According to evGW@r2SCAN, CdHgZn₂Se₄ in Pm has a theoretical minimum vertical band gap of 1.448 eV.

According to r²SCAN, YZrCo₂ in P4/mmm has a formation enthalpy of -0.27 eV/atom.

According to GGA-PBEsol, In₂MnZnF₆ in Fm-3m (under uniaxial strain of -1% in the [110] direction) has a max. atomic spin moment m_s of 4.523 μ_B, a magnetocrystalline anisotropy energy (positive for an easy axis) of 0.000 meV atom⁻¹, a K_u of -0.001 MJ/m³, an orbital magnetic moment of the most magnetic element of 0.000 μ_B, an E_strained − E_unstrained of 0.401 meV atom⁻¹ and a uniaxial stress σ (positive in tension) of -0.634 GPa.

At the DFT-LDA level, Ca2Sc2O5 in C2/m shows a CBM effective mass of 0.85 m_e.

According to TASK, magnesium germanium diarsenide in I-42d (biaxially strained by +1.2% in the (100) plane) has a CBM effective mass of 0.17 m_e.

At the HSE06+D3 level, C10H14MgN4O8 in P-1 (at 3 GPa) shows a volume of 8.2 Å^3/atom. Measurements on C10H14MgN4O8 (P-1) at ambient pressure find a volume of 9.69 Å³/atom (293 K, diffraction).

According to PET-OMat-S (machine-learned potential), ScP in P63/mmc (remark: without LO-TO splitting) has a highest optical phonon frequency at Γ of 333 cm-1.

At the HSE level, Nb₄Mo₃Ni₂ in P-3m1 (under uniaxial strain of -2.25% in the [1-100] direction) shows a D(E) averaged from about 0.2 eV below to about 0.2 eV above E_F of 0.636 states/eV per atom, an E_strained − E_unstrained of 4.971 meV atom⁻¹ and a uniaxial stress σ (positive in tension) of -4.591 GPa.

According to HSE06+D3, C₃H₉ClSi in P2₁/m (external pressure of 2 GPa) has a theoretical minimum vertical band gap of 7.675 eV.

At the GGA-PBEsol level, Cd4OTe3 in P3m1 (remark: without LO-TO splitting) shows a highest optical phonon frequency at Γ of 450 cm-1.

At the SevenNet-0 (machine-learned potential) level, Gd₃Se₂F₄ in I4/mmm shows an elastic stiffness c44 of 27.98 GPa, a VRH Poisson's ratio of 0.265, a polycrystalline longitudinal elastic wave velocity v_l of 3.738 km/s, a transverse acoustic velocity v_T in polycrystalline form of 2.114 km/s and a Debye characteristic temperature from elastic data of 270.3 K.

According to r²SCAN, Ga₄AlN₂Sb₃ in R3m has a volume of 21.1 Å^3/atom.